First-principles data

Within r2SCAN+rVV10, Ir substituting for Co in CoLa2MgO6 [R-3] (1 in 4) is found to have a total magnetization of the cell of 4 μ_B and a maximum site-projected spin moment of 1.018 μ_B.
Within vdW-DF-cx, Al6IrLa [P4/mmm] is found to have an electronic DOS in a window of about ±0.4 eV centered on the Fermi energy of 0.328 states/eV per atom.
The (10-10) surface of Hf2AsP [R-3m] (6.4 Å film) was studied in hybrid DFT (HSE06), where its electronic DOS in a window of about ±0.2 eV centered on the Fermi energy equals 0.421 states/eV per atom.
Within DFT (r2SCAN), a 2D sheet of GeTe is found to have an a of 3.921 angstrom and a separation of the outermost nuclei along the surface normal of 1.539 angstrom.
Hf substituting for Yb in zircon-type O4VYb (1 in 6) was studied in hybrid DFT (HSE06) (remark: doubtful: a missing or small moment may come from starting with too little spin, or none; 4f moments left out), where its total magnetization of the cell equals 0.029 μ_B and its maximum site-projected spin moment equals 0.015 μ_B.
Within PET-OMat-S (machine-learned potential), GeS5Sc5 [C2/m] is found to have a V/N of 20 Å^3/atom.
Within HSE06+D3, a 2D sheet of O5V2 [C2/m] (2 layers) is found to have a calculated Eg^dir of 3.758 eV. In experiments on bulk O5V2 (Pmmn), the smallest direct gap is 2.3 eV (powder, diffuse reflectance).
Within DFT (PBEsol), B2Ir3Y [P6/mmm] is found to have an electronic DOS in a window of about ±0.4 eV centered on the Fermi energy of 0.350 states/eV per atom, a modulus of rigidity (Hill average) of 142.2 GPa, a modulus of elasticity (Hill average) of 362.2 GPa, a C11 of 492.2 GPa, a C12 of 141.6 GPa and a C13 of 191.8 GPa.
Within DFT-LDA, NbCo2Al3 [P4/mmm] (remark: doubtful: it includes the strain energy of another functional's geometry) is found to have a formation energy of -0.5 eV atom⁻¹.
A neutral vacancy on the N sublattice (next to 3 Ti, 2 V and 1 Zr) in N6Ti4VZr [P1] (36-atom cell) was studied in DFT (r2SCAN), where its mean outward relaxation of the nearest neighbours around the defect equals 0.055 angstrom and its greatest distance moved by any host atom equals 0.103 angstrom.
A neutral vacancy on the vanadium sublattice in Al3V2 [C2/m] (30-atom cell) was studied in DFT (r2SCAN), where its electronic DOS in a window of about ±0.4 eV centered on the Fermi energy equals 0.510 states/eV per atom.
Ti5TaRu6 [Immm] was studied in TM (remark: doubtful: the average over energy may be far from the value at the Fermi level itself, and can even change the other way), where its electronic DOS in a window of about ±0.4 eV centered on the Fermi energy equals 0.412 states/eV per atom.
The (110) surface of TiAu2Zn2 [Cmcm] (8.2 Å film) was studied in r2SCAN-L, where its E_vac − EF equals 4.2 eV.
Within DD-RSH-CAM, a neutral vacancy on the Ti sublattice in O4PbTi [I41md] (24-atom cell) is found to have a maximum site-projected spin moment of 0.725 μ_B.
The (100) surface of SrGeOSe2 [P212121] (4.6 Å film) was studied in HISS, where its calculated Eg^dir equals 3.809 eV. Experimentally, bulk SrGeOSe2 (orthorhombic, P212121) has a band gap of 3.16 eV.
Neutral antisite Ti on the Ru sublattice in CuRu2Ti3 [P4/mmm] (24-atom cell) was studied in DFT-LDA, where its electronic DOS in a window of about ±0.4 eV centered on the Fermi energy equals 0.911 states/eV per atom.
Lu substituting for Ca in CaF6Pt [R-3] (1 in 4) was studied in DFT (r2SCAN), where its average nearest-neighbor distance at the 6-coordinate dopant site equals 2.138 angstrom and its ΔV_atom/V_atom equals 0.696 %.
Within WC, a (10-10) thin film of Al3NiSc3Si2 (about 11 Å thick (on the ordered crystal's own axes), with Y for the outermost Sc) is found to have a calculated band-gap energy of 0.0 eV.
The (11-20) surface of CuGaLaPd [R3m] (6.5 Å film) was studied in hybrid DFT (HSE06), where its calculated band-gap energy equals 0.0 eV.
A neutral vacancy on the Se sublattice in Fr4Se4Ti [I-42m] (36-atom cell, from the pure elements) was studied in DFT (r2SCAN), where its formation energy E_f equals 4.0 eV.
Within DFT (PBEsol), a neutral vacancy on the Hf sublattice (next to 3 S and 3 Se) in a sheet of ordered HfS1.5Se0.5 (36-atom cell, from the pure elements) is found to have a formation energy E_f of 7.5 eV.
A neutral Ag vacancy (site 2 of 5) in Ag5Al7 [Pm] (24-atom cell, Al-rich) was studied in hybrid DFT (HSE06) (remark: doubtful: it includes the strain energy of another functional's geometry), where its formation energy E_f equals 0.6 eV.
Within PET-OMAD-S (machine-learned potential), Ga5Sb3Se3 [Pmm2] is found to have a B0 of 32 GPa.
Within DFT (PBEsol), CoIrScSn [F-43m] is found to have an electronic DOS in a window of about ±0.2 eV centered on the Fermi energy of 0.325 states/eV per atom, an avg. Fermi velocity vF of 4.867 10⁵ m/s, a spin polarization near the Fermi level of 80.40 %, a modulus of rigidity (Hill average) of 71.99 GPa, a modulus of elasticity (Hill average) of 189.9 GPa and a C11 of 237.0 GPa.
A neutral native In interstitial in Cl6CsInK2 [R3] (40-atom cell) was studied in TASK, where its total magnetization of the cell equals 1 μ_B and its maximum site-projected spin moment equals 0.472 μ_B.
Mn2PbSc2Si [Imma] was studied in MACE-MPA-0 (machine-learned potential), where its formation energy equals -0.3 eV atom⁻¹.
A neutral Sr vacancy in Sr3Ga3Ge2TaO14 [P321] (46-atom cell) was studied in GAM, where its total magnetization of the cell equals 2.001 μ_B and its maximum site-projected spin moment equals 0.399 μ_B.
Within DFT (r2SCAN), Ca substituting for Te in α-O2Te (1 in 8) is found to have an average nearest-neighbor distance at the 4-coordinate dopant site of 2.327 angstrom and a ΔV_atom/V_atom of -0.501 %.
Within hybrid DFT (HSE06), a neutral vacancy on the O sublattice (site 3 of 3) in O8P2SrV [C2/m] (48-atom cell) is found to have a calculated HOMO-LUMO gap of 2.528 eV, a total magnetization of the cell of 4 μ_B and a maximum site-projected spin moment of 0.852 μ_B.
The (101) surface of tetragonal SiU3 (4.8 Å film) was studied in r2SCAN+SOC, where its E_vac − EF equals 3.6 eV.
Within DFT-LDA, a neutral As vacancy (next to 4 In) in In2Al3PAs4 [R3m] (40-atom cell) (remark: doubtful) is found to have a total magnetization of the cell of 0.407 μ_B and a maximum site-projected spin moment of 0.048 μ_B.
Within DFT (PBEsol), vanadium substituting for Al in chalcopyrite AlCuS2 [I-42d] (1 in 8) is found to have a calculated largest eigenvalue gap in the neighborhood of the Fermi level of 0.486 eV and a calculated HOMO-LUMO gap of 0.486 eV. Measurements on undoped AlCuS2 (I-42d) find a band gap of 3.45 eV.